Computed values

Fe3As (0001) surface [P63/mmc, no. 194], 4.2 Å thick film / HSE06 hybrid DFT / magnetization M: 2.42 μB per atom
sodium tin tribromide [Cmc21, no. 36] / TASK (remark: doubtful) / hole eff. mass (directional harmonic avg.): 1.809 m_e
Ti3Se [Cmcm, no. 63] / r2SCAN meta-GGA / atomic volume: 16.3 Å³/atom
RuRhGa2 [P4/mmm, no. 123] / BEEF-vdW / DOS near EF (about ±0.4 eV): 0.448 states/eV per atom
Ti2MoFe (110) surface [P4/mmm, no. 123], 6.4 Å thick film / EAM (force field) / surface energy: 1.76 J m⁻²
YFeSi [P4/nmm], neutral Y vacancy, 24-atom cell, from the pure elements / r2SCAN+rVV10 (remark: doubtful: it includes the strain energy of another functional's geometry) / ΔEf: 3.60 eV
NbW2Mo3 (010) surface [Cmmm, no. 65], 9.5 Å thick film / HSE06 hybrid DFT (remark: doubtful: it includes the strain energy of another functional's geometry) / surface energy: 4.46 J m⁻²
Ir5AuZn6 [Immm] / HSE06 hybrid DFT / DOS near EF (about ±0.4 eV): 0.279 states/eV per atom
Pb4S2SeTe (100) surface [C2/m, no. 12], 7.0 Å thick film / DFT-LDA / ionization energy: 5.30 eV
Nb2V3Fe (10-10) surface [P63/mmc, no. 194], 4.3 Å thick film / HSE06 hybrid DFT (remark: doubtful: it includes the strain energy of another functional's geometry) / surface energy: 2.91 J m⁻²
Sn3AsTe2 [C2/m], (001) surface, 19.7 Å film / HISS+SOC / computed band gap: 0.00 eV
CdI2-type hafnium(IV) sulfide, Li substitutional on Hf, 1 in every 9 substituted / HSE06 hybrid DFT (remark: doubtful: a hybrid seldom loses a moment, so this one has probably kept a false state from its start) / computed largest gap near EF: 1.623 eV / computed E_LUMO − E_HOMO: 0.000 eV / M_tot per cell: 0.000 Bohr magnetons / max. atomic spin moment ms: 0.000 Bohr magnetons; vs lab value: undoped HfS2 (CdI2-type layered hexagonal, P-3m1): band gap = 2.01 eV (single crystal, 300 K, optical absorption)
CsRbAuP [P21/m, no. 11], K substitutional on Rb, 1 in every 8 substituted / rMS-RPBEl (remark: doubtful: it includes the strain energy of another functional's geometry) / energy of substitution: -0.02 eV
Y2PtSi [Amm2], (010) surface, 4.0 Å film / r2SCAN meta-GGA / electron affinity (EA): 2.02 eV
Fe3Pt2Ni7 [P-4m2, no. 115] / MACE-MPA-0 (machine-learned potential) / bulk modulus B: 214 GPa
TiAu2Al [Fm-3m], Ag substituting for Au, 1 in 16 / DFT (PBEsol) / energy of substitution: 0.52 eV
Y8PtSe3S4 [R-3m, no. 166], neutral Se vacancy, 32-atom supercell, referenced to the pure elements / DFT-LDA (remark: doubtful: it includes the strain energy of another functional's geometry) / ΔEf: 4.55 eV
MgRh2Zn2 [P4/mbm, no. 127] / r2SCAN+SOC / enthalpy of formation: -0.42 eV/atom
Ca2Ag3Ga4Al [P-4m2], neutral O interstitial, 30-atom cell, from the pure elements / r2SCAN+rVV10 (remark: doubtful: it includes the strain energy of another functional's geometry) / ΔEf: -3.36 eV
Zr2TiO6 [P42/mnm], (001) surface, 14.1 Å film / HSE06 hybrid DFT / ionization energy: 5.45 eV
Ti6ZnBi [Pm-3, no. 200], Sb substitutional on Bi, 1 in every 4 substituted / DFT (PBEsol) / DOS near EF (about ±0.4 eV): 1.360 states/eV per atom
MgRuIrSn (110) surface [F-43m, no. 216], 6.7 Å thick film / DFT (PBEsol) / vacuum work function: 4.53 eV
Hf4SbAs2P [P-6m2, no. 187] / r2SCAN meta-GGA / DOS near EF (about ±0.4 eV): 0.284 states/eV per atom
Ga2AlPSb2 [P1, no. 1], Sn substitutional on P (next to 3 Al and 1 Ga), 1 in every 6 substituted / HSE06 hybrid DFT / computed largest gap near EF: 0.587 eV / computed E_LUMO − E_HOMO: 0.000 eV
zirconium monosulfide [P4/nmm, no. 129] / r2SCAN meta-GGA / DOS near EF (about ±0.4 eV): 0.596 states/eV per atom
TiMnO4 [Cccm, no. 66], neutral Ti vacancy, supercell of 36 atoms / HSE06 hybrid DFT (remark: doubtful: the result may owe much to the strain of another method's geometry) / computed largest gap near EF: 1.297 eV / computed E_LUMO − E_HOMO: 1.265 eV
α-NbPt3 / DFT (PBEsol) / atomic volume: 15.4 Å³/atom; vs lab value: NbPt3 (P21/m): volume = 15.35 Å³/atom (diffraction)
B2CS [I-42d], (110) surface, 10.2 Å film / HSE06 hybrid DFT / ionization energy: 5.64 eV
TaRuCoPt [Pmmm, no. 47], Rh substitutional on Co, 1 in every 8 substituted / DFT (PBEsol) / energy of substitution: -0.49 eV
SrInGeH [P3m1, no. 156], neutral Sr vacancy, supercell of 36 atoms / DFT (PBEsol) (remark: doubtful) / M_tot per cell: 0.482 Bohr magnetons / max. atomic spin moment ms: 0.028 Bohr magnetons
WIrO4 [Cmmm], (010) surface, 13.4 Å film / DFT-LDA / surface energy: 1.40 J m⁻²
juangodoyite Na2CuC2O6 [P21/c], Ag substituting for Na, 1 in 8 / DFT (PBEsol) / energy of substitution: 3.45 eV